Calculated properties

Formula & Symmetry & System & measured & Method & Remark & Result \\
\hline
Ga4P3As & P-4m2 & Al substituting for Ga (next to 2 As and 2 P), 1 in 16 & - & DFT (LDA) & - & lattice constant a 3.857 Å; lattice constant c 10.89 Å; mean distance from the doped site to its 4 nearest neighbours 2.383 Å; change in volume per atom 0.216 % \\
MnGa & - & (110)-oriented slab, around 9 Å thick, {100} surface in the parent cubic setting, substitutional Pt on the outermost Ga sites & - & WC & - & density of states within about 0.2 eV of the Fermi level 0.647 states/eV per atom; spin polarisation near the Fermi level -21.85 %; largest spin moment on one atom 3.488 μB \\
Zr$_{2}$CN & R-3m & Ta substitutional on Zr (Ta$_{Zr}$), 1 out of 14 & - & DFT-PBEsol & - & lattice constant a 3.251 Å; lattice constant c 15.95 Å; mean distance from the doped site to its 6 nearest neighbours 2.248 Å; change in volume per atom -1.072 % \\
orthorhombic VCrAs2 & #26 & (010) facet, film 18.5 angstroms in thickness & - & DFT (r2SCAN) & - & surface energy 2.22 J/m2 \\
Al$_{3}$PAs$_{2}$ & I-4m2 & neutral vacant P site (Va$_{P}$), 30-atom supercell & - & AM05 & - & net spin moment of the cell 1 μB; largest spin moment on one atom 0.137 μB \\
B2 ScRu & - & - & formation enthalpy -89 kJ/mol (give or take 0.023, by direct synthesis calorimetry) & DFT-PBE & doubtful: it includes the strain energy of another functional's geometry & formation energy -0.49 eV/atom \\
Rb$_{2}$SbCl$_{6}$ & Fm-3m & - & volume 28.96 Å³/atom (293 K, diffraction) & PET-OMat-S (machine-learned potential) & - & volume 32.0 Å³/atom \\
ZrTa2C3 & Immm & (001) surface, 19.3 Å film & - & optB86b-vdW & doubtful: it includes the strain energy of another functional's geometry & surface energy 4.04 J/m2 \\
W2S3Se & P2/m & - & - & PET-MAD-S 1.6+D3(BJ) (machine-learned potential) & - & volume 18.7 Å³/atom \\
Si$_{5}$C$_{4}$Ge & Cm & neutral vacant C site (Va$_{C}$) (site 1 of 4), 30-atom supercell & - & DFT-PBE & - & density of states within about 0.4 eV of the Fermi level 0.132 states/eV per atom \\
MgCl2 & Pmma & sheet, 1 layer & - & hybrid DFT (HSE06) & - & electron affinity 2.47 eV \\
BaSe2 & C2/c & - & - & DFT (r2SCAN) & - & shortest distance between two atoms 2.420 Å \\
BiInSe3 & C2/m & - & - & DFT (LDA) & without LO-TO splitting & highest zone-center phonon 194 cm-1 \\
GeSi$_{3}$ & C2 & - & - & DFT-PBEsol & - & lattice constant a 7.751 Å; lattice constant b 6.713 Å; lattice constant c 7.749 Å \\
Pt$_{2}$AuAg & C2/m & (0 1 0) surface plane, 7.0 Å slab & - & EAM (force field) & - & surface energy 1.73 J/m2 \\
Ga2PAs & R3m & (11-20) surface, 5.8 Å film & - & DFT-PBE & - & ionization potential 5.05 eV \\
AuCuAl$_{2}$ & P2$_{1}$/m & (0 0 1) surface plane, 12.6 Å slab & - & DFT (LDA) & - & work function 4.52 eV \\
cubic BaMoO$_{3}$ & - & neutral Ba on the Mo site (Ba$_{Mo}$), 35-atom supercell & - & DFT (r2SCAN) & - & density of states within about 0.4 eV of the Fermi level 0.329 states/eV per atom \\
Na$_{2}$CdPb & F-43m & - & - & DFT (LDA) & doubtful: it includes the strain energy of another functional's geometry & formation energy -0.15 eV/atom \\
Zr$_{2}$GeSi$_{3}$ & C2/m & - & - & DFT (LDA) & doubtful: it includes the strain energy of another functional's geometry & formation energy -0.74 eV/atom \\
Ga$_{2}$AlAs$_{2}$Sb & I-4m2 & - & - & DFT-PBE & - & bulk modulus 56 GPa \\
GeNiSi & F-43m & (1 1 0) surface plane, 5.9 Å slab & - & PET-OMat-S (machine-learned potential) & - & surface energy 1.00 J/m2 \\
MnIn2O4 & Fd-3m & neutral Mn vacancy, 28-atom cell & - & DFT-PBEsol & - & mean outward shift of the defect site's first shell of neighbours 0.195 Å; largest shift of a host atom 0.264 Å \\
InAl$_{2}$P$_{3}$ & P3m1 & freestanding sheet, 1 ML & - & rVV10 & - & formation energy 0.21 eV/atom \\
LaNiSi & I4$_{1}$md & (1 1 0) surface plane, 7.3 Å slab & - & DFT-PBE & doubtful: it includes the strain energy of another functional's geometry & surface energy 1.14 J/m2 \\
ScVAl2 & Pmmm & (110) surface, 9.1 Å film & - & DFT-PBEsol & - & calculated band gap 0.00 eV \\
TaW3 & Fm-3m & - & - & DFT-PBEsol & - & formation energy -0.09 eV/atom \\
4H-SnS2 & P63mc & sheet, 2 layers & SnS2 (P-3m1): electron affinity 4.24 eV & rSCAN & - & electron affinity 5.35 eV \\
AlGe2TaO8 & I-4m2 & - & - & DFT-PBE & - & calculated band gap 3.97 eV \\
AuCuAl$_{4}$ & Cmme & (1 1 0) surface plane, 11.0 Å slab & - & DFT (LDA) & doubtful: it includes the strain energy of another functional's geometry & surface energy 1.09 J/m2 \\
PdNi5 & C2/m & - & - & EAM (force field) & - & shear modulus (Hill average) 69.66 GPa; Young's modulus (Hill average) 183.7 GPa \\
InGaAsSb & P3m1 & - & - & DFT-PBE & - & density of states within about 0.4 eV of the Fermi level 0.138 states/eV per atom \\